DFT results

Crystal	Symmetry	Case	Method	Remark	Result	experiment
SrSbO2Cl	Cmcm	-	DFT (r2SCAN)	-	unit-cell edge length a 5.674 Å; length of lattice vector b 12.15 Å; cell length c 5.458 Å; mass per unit volume 4.885 g cm⁻³; average nearest-neighbour interatomic distance 2.378 Å; average bond length from Sr to its 4 closest atoms 2.547 Å	-
BCaN3Sr2	#123	-	DFT (r2SCAN)	-	unit-cell edge length a 3.722 Å; cell length c 8.396 Å; mass per unit volume 3.829 g cm⁻³; average nearest-neighbour interatomic distance 1.979 Å	-
Mn2CoIn	F-43m	-1% biaxial strain in the (111) plane	DFT (r2SCAN)	not the ground state	unit-cell edge length a 6.143 Å; mass per unit volume 8.129 g cm⁻³; average nearest-neighbour interatomic distance 2.644 Å; shortest In nearest-neighbour distance 2.656 Å; d_max from In to its first coordination shell 2.671 Å; lattice strain Δd/d0 of the (111) planes 0.679 %	unstrained Mn2CoIn (F-43m): a = 6.142 Å (polycrystal, powder XRD)
beta-magnesium silicide	-	+2% (111) biaxial strain	DFT (r2SCAN)	-	unit-cell edge length a 6.397 Å; mass per unit volume 1.947 g cm⁻³; average nearest-neighbour interatomic distance 2.726 Å; shortest Si nearest-neighbour distance 2.726 Å; d_max from Si to its first coordination shell 2.784 Å; lattice strain Δd/d0 of the (111) planes -0.761 %	unstrained Mg2Si (Fm-3m): a = 6.338 Å, density = 2 g/cm³ (293 K, approximate value)
rock-salt scandium monoselenide	-	-	DFT (r2SCAN)	-	unit-cell edge length a 5.460 Å; mass per unit volume 5.056 g cm⁻³; average nearest-neighbour interatomic distance 2.730 Å	a = 5.398 Å (NaCl type, 298 K)
InGaBAs3	Imm2	-	DFT (r2SCAN)	-	unit-cell edge length a 3.847 Å; length of lattice vector b 3.848 Å; cell length c 17.18 Å; mass per unit volume 5.486 g cm⁻³; average nearest-neighbour interatomic distance 2.342 Å	-
3R-MoSSe	#160	+0.75% (0001) biaxial strain	r2SCAN+D3(BJ)	-	unit-cell edge length a 3.261 Å; cell length c 18.83 Å; mass per unit volume 5.943 g cm⁻³; average nearest-neighbour interatomic distance 2.451 Å; shortest Se nearest-neighbour distance 2.526 Å; d_max from Se to its first coordination shell 2.526 Å	-
copper(I) dicyanamide	#63	+1% (001) biaxial strain	HSE06+D3	-	unit-cell edge length a 3.613 Å; length of lattice vector b 6.281 Å; cell length c 15.61 Å; mass per unit volume 2.430 g cm⁻³; average nearest-neighbour interatomic distance 1.290 Å; shortest N nearest-neighbour distance 1.163 Å	CuC2N3 (Cmcm): a = 3.563, b = 6.111, c = 15.259 Å (293 K, powder X-ray diffraction, on the paper's own axes)
Mg3N4SnSr	#8	-	DFT (r2SCAN)	-	unit-cell edge length a 12.08 Å; length of lattice vector b 3.453 Å; cell length c 8.530 Å; mass per unit volume 4.379 g cm⁻³; average nearest-neighbour interatomic distance 2.122 Å; lattice angle β of the conventional cell 134.4 °	-
S4Se2TiV2	#164	-	rVV10	-	unit-cell edge length a 3.380 Å; cell length c 17.72 Å; mass per unit volume 4.129 g cm⁻³; average nearest-neighbour interatomic distance 2.430 Å	-
Ba2HfSe4	#139	+1% (001) biaxial strain	hybrid DFT (HSE06)	-	unit-cell edge length a 5.218 Å; cell length c 16.27 Å; mass per unit volume 5.764 g cm⁻³; average nearest-neighbour interatomic distance 2.789 Å; shortest Se nearest-neighbour distance 2.609 Å; d_max from Se to its first coordination shell 2.669 Å	-
O5SbTa	#85	-	DFT (r2SCAN)	-	unit-cell edge length a 6.899 Å; cell length c 3.935 Å; mass per unit volume 6.785 g cm⁻³; average nearest-neighbour interatomic distance 1.861 Å	-
copper germanium selenide	#157	-	DFT (r2SCAN)	-	unit-cell edge length a 6.830 Å; cell length c 6.477 Å; mass per unit volume 5.541 g cm⁻³; average nearest-neighbour interatomic distance 2.381 Å	Cu2GeSe3 (tetragonal): density = 5.57 g/cm³ (300 K)
Ir2SSe5Zr	#8	under 1.5 GPa pressure	r2SCAN+rVV10	-	unit-cell edge length a 13.39 Å; length of lattice vector b 3.633 Å; cell length c 7.993 Å; mass per unit volume 8.079 g cm⁻³; average nearest-neighbour interatomic distance 2.473 Å; shortest Se nearest-neighbour distance 2.487 Å	-
lanthanum tantalate	#88	+3.6% (001) biaxial strain	hybrid DFT (HSE06)	-	unit-cell edge length a 5.597 Å; cell length c 11.29 Å; mass per unit volume 7.211 g cm⁻³; average nearest-neighbour interatomic distance 1.975 Å; shortest Ta nearest-neighbour distance 1.873 Å; d_max from Ta to its first coordination shell 1.873 Å	-
IrPSb	#14	+3% (001) biaxial strain	DFT (r2SCAN)	-	unit-cell edge length a 6.432 Å; length of lattice vector b 6.378 Å; cell length c 6.223 Å; mass per unit volume 9.779 g cm⁻³; average nearest-neighbour interatomic distance 2.450 Å; shortest P nearest-neighbour distance 2.369 Å	-